Simulation summary

compound; space group; case; functional; remark; result; observed
MgCd2ZnSe4; R3m; -; LDA; doubtful: the cell isn't fully relaxed; effective mass of electrons 0.08 m₀; -
Li2NiMn3O8; R-3m; -; PBE+U; -; maximum site-projected spin moment 3.160 Bohr magnetons; LiNi0.5Mn1.5O4 (P4332): ordered moment = 2.8 μB (for Mn, at 5 K, by neutron diffraction, on a powder)
GaIn2As3; Cmcm; -; vdW-DF-C09; -; D(E) averaged from about 0.4 eV below to about 0.4 eV above EF 0.483 states/eV per atom; -
WS2; -; freestanding sheet; PBE; -; average in-plane Young's modulus Y2D 137.2 N/m; -
2H-SiGe; -; (0001) in-plane biaxial strain of -2.4%; PET-OMat-S (machine-learned potential); -; "strain energy per atom 15.01 meV atom⁻¹; half-trace of the in-plane stress tensor (compression negative) -4.762 GPa"; -
MgZn2O3; P63mc; pressure: 6 GPa; rSCAN; -; calculated min. direct gap 1.980 eV; MgZn2O3 (alloy, P63mc): band gap = 3.99 eV (film, optical transmission)
MgBNi3; Pm-3m; on the lattice of MgCNi3; PBEsol; -; magnetic moment per atom 0.00 μ_B/atom; -
LuAlGa2O6; Cm; -; mBJ; -; effective mass of electrons 0.44 m₀; -
In4PAsSb2; I-4; -; MACE-MPA-0 (machine-learned potential); -; "elastic stiffness coefficient c44 26.75 GPa; Poisson's ratio (Voigt–Reuss–Hill average) 0.323; estimated Vickers hardness (empirical correlation) 2.785 GPa; longitudinal sound speed in the polycrystalline material 3.651 km s⁻¹; isotropic aggregate VS 1.867 km s⁻¹; ΘD (elastic) 196.7 K"; -
ZrPdTe2S2; P2/m; -; r2SCAN; -; "ρ 5.911 g cm⁻³; mean nearest-neighbor separation 2.605 Å; unit-cell edge length a 6.138 Å; unit cell dimension b 3.732 Å; length of lattice vector c 6.342 Å; angle β between the conventional lattice vectors a and c 91.64 °"; -
lonsdaleite Ge; -; (10-10) in-plane biaxial strain of +2.4%; PBEsol; -; "length of lattice vector c 6.755 Å; ρ 5.085 g cm⁻³; mean nearest-neighbor separation 2.464 Å; minimum first-shell coordination distance d_min of Ge 2.464 Å; distance from Ge to its farthest first-shell neighbor 2.516 Å; strain along the (10-10) plane normal -0.969 %"; "Ge (P63/mmc): a = 3.986, c = 6.577 Å (nanostructure, synchrotron X-ray diffraction); unstrained Ge (α, Fd-3m): density = 5.32 g/cm³"
Al4Te2SeS; P3m1; pressure: 1 GPa; PBE+D3(BJ); doubtful; low-frequency dielectric constant 10.0; -
InF3; Pm-3m; -1% biaxial strain in the (110) plane; MACE-MPA-0+D3(BJ) (machine-learned potential); -; volume 18.3 A^3/atom; unstrained InF3 (R-3c): volume = 15.19 Å³/atom (diffraction)
Sn2GeSi5; Cm; +2% axial strain in the [100] direction; WC; -; calculated E_gap 0.00 eV; -
ZrWC2; P-6m2; (0001) in-plane biaxial strain of +1%; PBEsol; -; "unit-cell edge length a 3.065 Å; length of lattice vector c 5.761 Å; ρ 10.60 g cm⁻³; mean nearest-neighbor separation 2.241 Å; minimum first-shell coordination distance d_min of Zr 2.369 Å; distance from Zr to its farthest first-shell neighbor 2.369 Å"; -
Dy3Ru4Ni3Ga4; Immm; -; PBE; -; volume 16.7 A^3/atom; -